First-principles data

[r2SCAN meta-GGA] Al2N7Zr5 [P3m1]: theoretical bandgap = 0.00 eV
[r2SCAN meta-GGA] Ti4ON3 [Pm-3m]: theoretical bandgap = 0.00 eV
[HSE06 hybrid DFT] Ca4FKNa4O16V4 [I-4]: theoretical bandgap = 5.44 eV
[HSE06 hybrid DFT] santarosaite (B2CuO4): theoretical bandgap = 3.75 eV; vs observed: band gap = 4.0 eV (tetragonal, single crystal, optical absorption)
[r2SCAN meta-GGA] Al4CaGe2Ni [R-3m]: theoretical bandgap = 0.00 eV
[HSE06 hybrid DFT] Cl6PdTe2 [P-1]: theoretical bandgap = 2.02 eV
[HSE06 hybrid DFT] ClLi [F-43m]: theoretical bandgap = 7.38 eV; vs observed: ClLi (Fm-3m): band gap = 9.4 eV
[DD-r²SCANH with spin-orbit coupling] SnGeBr8 [F-43m]: theoretical bandgap = 4.40 eV
[r²SCAN+rVV10] I2Sn [Fd-3m], spin-unpolarized: theoretical bandgap = 2.39 eV; vs observed: I2Sn (C2/m): band gap = 2.4 eV
[r2SCAN meta-GGA] Ge2Ir2LiSn [P6_3/mmc]: theoretical bandgap = 0.00 eV
[PBE0] Ba2O16Te7 [C2]: theoretical bandgap = 4.71 eV
[r2SCAN meta-GGA] GaSc2Si [Amm2]: theoretical bandgap = 0.00 eV